Computed values

At the GGA-PBE level, AgAlTe2 (R-3m) (on the lattice of AuAlTe2) shows a DOS within ~0.2 eV of E_F of 0.330 states/eV per atom and a ⟨v_F⟩ of 5.376 10⁵ m/s.
At the GGA-PBEsol level, SnSi4Ge5 (R3m) shows an a-axis lattice constant of 3.990 Å, a c lattice constant of 49.09 Å, a density ρ of 4.373 g/cc, a nearest-neighbor distance averaged over all atoms of 2.414 Å, a minimum first-shell distance around Si of 2.378 Å and a largest Si–ligand distance in the first coordination shell of 2.429 Å.
At the PET-OMAD-S+D3(BJ) (machine-learned potential) level, Cs2HgS (Fm-3m) (remark: without LO-TO splitting) shows a highest-frequency Γ mode without LO–TO splitting of 117 cm⁻¹.
At the DFT-LDA level, fcc In shows a DOS within ~0.2 eV of E_F of 0.454 states/eV per atom, a ⟨v_F⟩ of 14.60 10⁵ m/s, an elastic tensor component C11 of 47.37 GPa, an elastic tensor component C12 of 48.93 GPa and an elastic tensor component C44 of 9.74 GPa.
At the GGA-PBE level, Tl2ZnCl4 (P2_1) (remark: doubtful) shows a hole effective mass (harmonic mean over directions) of 3.055 m_0.
At the GGA-PBEsol level, Nb (Im-3m) shows a bulk modulus of 180 GPa. When it is measured, the bulk modulus is 175.7 GPa (isothermal, diamond anvil cell XRD).
At the GGA-PBE level, C15 NbCr2 (Fd-3m) (+2% biaxial strain in the (111) plane) shows a volume of 14.2 Å³/atom. Experimentally, unstrained NbCr2 (Fd-3m) has a volume of 14.13 Å³/atom (diffraction).
At the GGA-PBE level, IrCo3 (Cmc2_1) (-0.8% biaxial strain in the (001) plane) shows a largest Co–ligand distance in the first coordination shell of 2.608 Å and a (001) out-of-plane strain of 0.558 %.
According to PET-MAD-S 1.6 (machine-learned potential), La2PtAu (Amm2) (+2.4% shear strain between [010] and [100]) has an elastic strain energy of 1.399 meV per atom and a tangential stress of 0.640 GPa.
At the r²SCAN level, CoNiAu2Sn4 (C2/m) shows a theoretical energy gap of 0.00 eV.
At the MACE-MPA-0 (machine-learned potential) level, Ga4Al2N3P3 (Cm) (-4.5% biaxial strain in the (100) plane, other dimensions held) shows an elastic strain energy of 43.67 meV per atom and a ⟨σ_∥⟩ (tension positive) of -11.11 GPa.
According to r2SCAN+D3(BJ), W2Nb2S7Se (Pm) has a volume of 19.0 Å³/atom.
At the GGA-PBEsol level, HfZr3S8 (I-42m) (at 1 GPa) shows a volume of 19.9 Å³/atom.
According to RPBE, LaRhSi3 (I4mm) has an E_form of -0.79 eV/atom.
At the PET-OMAD-S (machine-learned potential) level, WMoCSi (Pmm2) (+0.5% biaxial strain in the (100) plane) shows an elastic strain energy of 0.611 meV per atom and a ⟨σ_∥⟩ (tension positive) of 1.461 GPa.
At the rigid-ion Morse (force field) level, BaCaSn2O6 (Fm-3m) shows a longitudinal wave speed c_L in a polycrystal of 6.687 km s⁻¹, a polycrystalline shear wave velocity of 3.860 km s⁻¹ and a Debye characteristic temperature from elastic data of 535.5 K.